Simulation summary

1. MoIrSe<sub>4</sub> [P1]: r2SCAN+rVV10 second-order elastic constant C<sub>45</sub> 0.9 GPa, second-order elastic constant C<sub>46</sub> -0.3 GPa, second-order elastic constant C<sub>56</sub> 14.4 GPa
2. chalcopyrite AgGaSe2 [I-42d], on the r2SCAN structure: evGW0 calculated bandgap energy 1.81 eV [lab value: band gap 1.7 eV (optical absorption edge)]
3. VOF<sub>3</sub> [P2<sub>1</sub>/c], F<sub>i</sub>, chemical potential limit: equilibrium with host decomposition phases: r2SCAN+rVV10 with HSE06 band edges defect formation energy of the +1 charge state for E<sub>F</sub> at the valence band edge 0.67 eV
4. ZnAuAg<sub>2</sub>Ca<sub>4</sub> [R-3m]: DFT (r2SCAN) electric field gradient (EFG) V<sub>zz</sub> at gold nuclei 1.80 ×10²¹ V/m², η<sub>Q</sub>(Au) 0.00, magnitude of the Au quadrupole coupling constant 23.8 MHz, frequency of the uppermost Au NQR line 11.9 MHz
5. orthorhombic-I HfO<sub>2</sub>, Sc<sub>Hf</sub>, at the defect's most favorable μ limit: r2SCAN with HSE06 band edges formation energy with the Fermi level at midgap -0.35 eV
6. NiFeTa<sub>4</sub> [P4/mcc]: r2SCAN with spin–orbit coupling tantalum orbital moment m<sub>orb</sub> for S ∥ c -0.007 Bohr magnetons, iron orbital moment m<sub>orb</sub> for S ∥ c 0.094 Bohr magnetons, nickel orbital moment m<sub>orb</sub> for S ∥ c 0.012 Bohr magnetons
7. Ti<sub>2</sub>CaS<sub>4</sub> [C2/m]: hybrid DFT (HSE06) largest absolute integrated magnetization in any Ti atomic sphere 0.77 Bohr magnetons
8. Al<sub>10</sub>MgO<sub>16</sub> [R3m]: DFT (r2SCAN) (remark: signs depend on the cell's orientation) EO coefficient r51 0.09 pm/V, EO coefficient r33 0.08 pm/V, EO coefficient r22 0.08 pm/V, EO coefficient r13 0.06 pm/V
9. AgPt<sub>3</sub>Pd<sub>4</sub> [C2/m]: r2SCAN with spin–orbit coupling orbital moment μ<sub>L</sub> of Ag for spins parallel to [1 0 0.19] -0.002 Bohr magnetons
10. PtFe<sub>2</sub>Ge [P4/mmm]: DFT (r2SCAN) electric field gradient (EFG) V<sub>zz</sub> at platinum nuclei -20.9 ×10²¹ V/m², η<sub>Q</sub>(Pt) 0.00
11. Pm-3m YPd<sub>3</sub>(110)/Pnma YScO<sub>3</sub>(001) interface: r2SCAN+rVV10 interface dipole barrier 0.75 eV
12. Ge<sub>4</sub>As<sub>2</sub>Te<sub>7</sub> [R-3m], electron transport: r2SCAN with spin–orbit coupling (remark: The undoped crystal's own electrons and holes change the coefficient by 10 μV/K or more up to 10¹⁹ per cm³ at 300 K, up to 10²⁰ at 600 K and up to 10²⁰ at 900 K, and the second set's often at heavier doping and lower temperature too. Those values, of which some even have their sign reversed, hang on the gap, and on giving electrons and holes the same relaxation time. r2SCAN can close a real gap) max. power factor/τ (T = 300 K) 19 ×10¹⁰ W/(m K² s)
13. TaIr5Ga4 [P4/mmm]: DFT (r2SCAN) electric field gradient (EFG) V<sub>zz</sub> at tantalum nuclei 4.00 ×10²¹ V/m², magnitude of the Ta quadrupole coupling constant 307 MHz, frequency of the uppermost Ta NQR line 65.8 MHz
14. Sr6ZnAl [I4/mmm]: DFT (r2SCAN) density of states at the Fermi energy 0.54 per eV per atom, unrenormalised electronic heat capacity coefficient 10.24 mJ/(mol K²)
15. Nb<sub>2</sub>SnO<sub>6</sub> [C2/c], Nb<sub>i</sub>, at the defect's most favorable μ limit: r2SCAN with HSE06 band edges defect formation energy of the +5 charge state for E<sub>F</sub> at the valence band edge -5.03 eV, defect formation energy of the +4 charge state for E<sub>F</sub> at the valence band edge -3.34 eV, defect formation energy of the +3 charge state for E<sub>F</sub> at the valence band edge -1.81 eV, defect formation energy of the +1 charge state for E<sub>F</sub> at the valence band edge 2.12 eV
16. InAlP (56.25% In)–GaAsP (43.75% P) heterointerface, pseudomorphic on GaAs(110): HSE06 with spin–orbit coupling conduction-band offset (second layer minus the first layer) -0.050 eV
17. InMnCrC [P-3m1]: r2SCAN with spin–orbit coupling chromium orbital moment m<sub>orb</sub> for S ∥ c -0.013 Bohr magnetons, manganese orbital moment m<sub>orb</sub> for S ∥ c 0.022 Bohr magnetons, local orbital moment on Cr for spin quantisation along the a axis -0.015 Bohr magnetons, local orbital moment on Mn for spin quantisation along the a axis 0.024 Bohr magnetons
18. 8H-ZnS, electron transport: r2SCAN with spin–orbit coupling Seebeck coefficient α for a doping density of 1e+20/cm³ at 600 K -60 μV/K
19. Pd4AuAl [Cmmm], 197Au Mössbauer spectrum: DFT (r2SCAN) Au quadrupole splitting -1.08 mm/s, electric field gradient (EFG) V<sub>zz</sub> at gold nuclei -10.2 ×10²¹ V/m², η<sub>Q</sub>(Au) 0.07
20. ZnBiCa<sub>2</sub>O<sub>5</sub> [Cmc2<sub>1</sub>]: DFT (r2SCAN) √⟨u²⟩ per Cartesian component for Ca at 0 K 0.049 Å, √⟨u²⟩ per Cartesian component for Bi at 0 K 0.030 Å, √⟨u²⟩ per Cartesian component for Zn at 0 K 0.042 Å, √⟨u²⟩ per Cartesian component for O at 0 K 0.061 Å
21. Cr<sub>3</sub>GaMn<sub>2</sub>O<sub>8</sub> [R-3m]: r2SCAN with spin–orbit coupling magneto-crystalline anisotropy energy density K<sub>MCA</sub> -0.16 MJ/m³, magnetic anisotropy energy (MAE) -0.030 meV per magnetic atom
22. SnFe<sub>3</sub>Ge<sub>2</sub> [P6/mmm]: r2SCAN with spin–orbit coupling iron orbital moment m<sub>orb</sub> for S ∥ c 0.060 Bohr magnetons, local orbital moment on Fe for spin quantisation along the a axis 0.055 Bohr magnetons, local orbital moment on Sn for spin quantisation along the a axis 0.011 Bohr magnetons
23. VAlO<sub>4</sub> [I-4], vanadium antisite on the Al site, at the defect's most favorable μ limit: r2SCAN with HSE06 band edges (remark: further charges may be stable) formation energy with the Fermi level at midgap 0.51 eV
24. Cd<sub>2</sub>HgSrF<sub>8</sub> [Pmmm]: DFT (r2SCAN) electric field gradient (EFG) V<sub>zz</sub> at mercury nuclei -3.34 ×10²¹ V/m², η<sub>Q</sub>(Hg) 0.79